Calculated properties

Within PBEsol, WC-type VN is found to have a (ρλ)_c of 54.59 10⁻¹⁶ Ω m².

Within PBEsol, YSi2NbO8 [I-4] is found to have a volume of 9.9 Å³/atom.

Within PBE, rock-salt NaBr [Fm-3m] (+1.5% biaxial strain in the (111) plane, other dimensions held) is found to have an average nearest-neighbor distance of 3.041 angstrom, a distance from sodium to the closest atom in its first coordination shell of 3.041 angstrom and a longest Na–X distance (X = first-shell neighbor) of 3.041 angstrom.

Within rigid-ion Morse (force field), GdAlO3 [P3m1] (remark: doubtful: it relaxed to a cell whose proportions differ from the given one's by over 8%) is found to have a Hill shear modulus of 36.99 GPa, a VRH Young's modulus of 99.96 GPa, an elastic stiffness constant C11 of 211.7 GPa, an elastic stiffness constant C12 of 120.9 GPa, an elastic stiffness constant C13 of 60.96 GPa and an elastic stiffness constant C33 of 142.6 GPa. When GdAlO3 (perovskite, Pnma) is measured, the shear modulus is 120 GPa (isotropic aggregate value).

Within GFN1-xTB (tight binding), WSSe [Cm] (under biaxial strain of -0.8% in the (100) plane) (remark: doubtful) is found to have an electron band mass of 0.60 m₀.

Within r²SCAN, Ba₃HfTi₂O₉ [Pmm2] (under biaxial strain of +1.6% in the (001) plane) is found to have a volume of 13.8 Å³/atom.

Within SevenNet-l3i5+D3(BJ) (machine-learned potential), K₄NaCl₅ [C2/m] (under biaxial strain of -2% in the (001) plane) is found to have a volume of 28.0 Å³/atom.

Cs₂AgBiBr₆ double perovskite (-2.4% (001) biaxial strain, out-of-plane dimension fixed) was studied in HSE06, where its theoretical lowest direct bandgap equals 3.271 eV. In the lab, Cs2AgBiBr6 (Fm-3m) shows a smallest direct gap of 2.5 eV (film, optical absorption).